Simulation summary

| Crystal | Space group | Case | Functional | Remark | Result | lab value |
|---|---|---|---|---|---|---|
| V5Sb4 (110) surface | I4/m | 20.7 Å slab | DFT (PBEsol) | - | average DOS within approximately ±0.2 eV of the Fermi level 0.722 states/eV per atom | - |
| L12 Fe3Ge | - | - | DFT (PBEsol) | - | average DOS within approximately ±0.4 eV of the Fermi level 0.932 states/eV per atom; spin polarization around the Fermi energy -52.20 %; maximum local spin moment 2.142 μB | ordered moment 2.2 μB (for Fe, by magnetisation measurements) |
| LiZrCu3Au | R3m | - | r2SCAN meta-GGA | - | crystal density 8.972 g/cm3; mean nearest-neighbour (NN) spacing 2.623 angstrom; a-axis lattice constant 4.941 angstrom; unit-cell parameter c 12.76 angstrom; mean bond length at the Cu site for 6-fold coordination 2.500 angstrom; mean bond length at the Au site for 6-fold coordination 2.560 angstrom | - |
| L12 TaCo3 | Pm-3m | Sn substituting for Ta, 1 in 8 | DFT (PBEsol) | - | average DOS within approximately ±0.4 eV of the Fermi level 1.177 states/eV per atom | - |
| Ti2GeO6 (001) surface | P42/mnm | 8.8 Å slab | TASK | - | ionization energy 6.69 eV | - |
| TiV7 | R-3m | Mo substituting for Ti, 1 in 4 | DFT (PBEsol) | - | a-axis lattice constant 8.462 angstrom; unit-cell parameter c 10.30 angstrom; average distance from the dopant site to its 14 nearest neighbors 2.776 angstrom; relative change in volume per atom -0.263 % | - |
| Ag2CdSnS2Se2 | C2 | neutral S-on-Sn antisite, 32-atom cell | B1WC | doubtful | calculated largest energy gap near the Fermi level 0.761 eV; calculated HOMO-LUMO energy gap ΔE_HL 0.761 eV | - |
| Y2IrNiAl (100) surface | Imm2 | 4.1 Å slab | HSE06 hybrid DFT | - | calculated energy gap 0.00 eV | - |